First-principles data

tetragonal ZrCd₂ (I4/mmm), (001) plane strained biaxially by -1.5% | DFT (PBE) (remark: without LO-TO splitting) | maximum zone-center phonon frequency (no LO-TO splitting) 151 cm⁻¹
cubic K₃PCl₆ (Fm-3m) | DFT (PBEsol) (remark: without LO-TO splitting) | maximum zone-center phonon frequency (no LO-TO splitting) 289 cm⁻¹
antimony triiodide (SbI₃), 2D form, -0.8% equibiaxial in-plane strain | DFT (PBEsol) (remark: without LO-TO splitting) | maximum zone-center phonon frequency (no LO-TO splitting) 183 cm⁻¹
MgZnO2 (P3m1), -1% biaxial strain in the (0001) plane | PBEsol+D3 (remark: without LO-TO splitting) | maximum zone-center phonon frequency (no LO-TO splitting) 562 cm⁻¹
wurtzite gallium(III) phosphide, (0001) plane strained biaxially by -0.75% | DFT (PBEsol) (remark: without LO-TO splitting) | maximum zone-center phonon frequency (no LO-TO splitting) 369 cm⁻¹ [measured: unstrained GaP (zinc blende, F-43m): highest zone-centre phonon = 367 cm⁻¹ (Raman spectroscopy)]
trigonal PbZn₅Se₃Te₃ (P3m1) | PET-OMAD-S+D3(BJ) (machine-learned potential) (remark: without LO-TO splitting) | maximum zone-center phonon frequency (no LO-TO splitting) 228 cm⁻¹
D019 Ti₃Ga, (0001) plane strained biaxially by +1.5% | r2SCAN meta-GGA (remark: without LO-TO splitting) | maximum zone-center phonon frequency (no LO-TO splitting) 284 cm⁻¹
trigonal Fe₃Co₁₀Pd (P3m1) | SevenNet-l3i5 (machine-learned potential) (remark: without LO-TO splitting) | maximum zone-center phonon frequency (no LO-TO splitting) 416 cm⁻¹
tetragonal Tl₁₂NFBr₈ (P4/m) | SevenNet-l3i5 (machine-learned potential) (remark: without LO-TO splitting) | maximum zone-center phonon frequency (no LO-TO splitting) 379 cm⁻¹
orthorhombic boron nitride (BN) (Fmm2) | rev-vdW-DF2 (remark: without LO-TO splitting) | maximum zone-center phonon frequency (no LO-TO splitting) 1342 cm⁻¹ [measured: BN (hexagonal, AA' stacking, P63/mmc): highest zone-centre phonon = 1366 cm⁻¹ (Raman spectroscopy)]
Sb2Te3, sheet, +1.6% uniaxial strain along a shortest lattice vector, other dimensions held | DFT (PBE) (remark: without LO-TO splitting) | maximum zone-center phonon frequency (no LO-TO splitting) 167 cm⁻¹
wurtzite cadmium sulphide | Stillinger-Weber (force field) (remark: without LO-TO splitting) | maximum zone-center phonon frequency (no LO-TO splitting) 383 cm⁻¹ [measured: CdS (F-43m): highest zone-centre phonon = 246 cm⁻¹ (film, 4.1 nm, 100 K, in situ resonant Raman)]
orthorhombic TiC₂O₆ (C222) | DFT (PBE) (remark: without LO-TO splitting) | maximum zone-center phonon frequency (no LO-TO splitting) 1196 cm⁻¹
rhombohedral ordered Ga₀.₅Al₀.₅N (R3m) | r2SCAN meta-GGA (remark: without LO-TO splitting) | maximum zone-center phonon frequency (no LO-TO splitting) 726 cm⁻¹
tetragonal ZrBrCl (P4/nmm) | DFT (PBE) (remark: without LO-TO splitting) | maximum zone-center phonon frequency (no LO-TO splitting) 230 cm⁻¹
Sc3AlO6 (R-3) | DFT-LDA (remark: without LO-TO splitting) | maximum zone-center phonon frequency (no LO-TO splitting) 730 cm⁻¹
high tridymite (silicon dioxide), uniaxial strain ε = +0.8% along [0001] | RPBE (remark: without LO-TO splitting) | maximum zone-center phonon frequency (no LO-TO splitting) 1191 cm⁻¹ [measured: unstrained SiO2 (rutile (stishovite), P42/mnm): highest zone-centre phonon = 967 cm⁻¹ (Raman scattering)]
tetragonal ordered Ge₂.₅Si₀.₅N₄ (I-4) | PET-OMat-S (machine-learned potential) (remark: without LO-TO splitting) | maximum zone-center phonon frequency (no LO-TO splitting) 841 cm⁻¹
monoclinic ordered P₂Se₀.₅S₂.₅ (Cm), pressure: 1 GPa | PET-MAD-S 1.6+D3(BJ) (machine-learned potential) (remark: without LO-TO splitting) | maximum zone-center phonon frequency (no LO-TO splitting) 456 cm⁻¹
GeSi2N4 (Imma) | GFN1-xTB (tight binding) (remark: without LO-TO splitting) | maximum zone-center phonon frequency (no LO-TO splitting) 740 cm⁻¹
HfTeF2 (P4/mmm), -1% biaxial strain in the (001) plane | PET-MAD-S 1.6 (machine-learned potential) (remark: without LO-TO splitting) | maximum zone-center phonon frequency (no LO-TO splitting) 437 cm⁻¹
In4Al4P4Sb3As (R3m), +0.5% biaxial strain in the (0001) plane | PET-MAD-S 1.6 (machine-learned potential) (remark: without LO-TO splitting) | maximum zone-center phonon frequency (no LO-TO splitting) 413 cm⁻¹
K2Sb2Al2O7 (P-3m1) | r²SCAN+D3(BJ)-ATM (remark: without LO-TO splitting) | maximum zone-center phonon frequency (no LO-TO splitting) 1012 cm⁻¹
Ru3Sb (Pmmn) | MACE-MPA-0 (machine-learned potential) (remark: without LO-TO splitting) | maximum zone-center phonon frequency (no LO-TO splitting) 173 cm⁻¹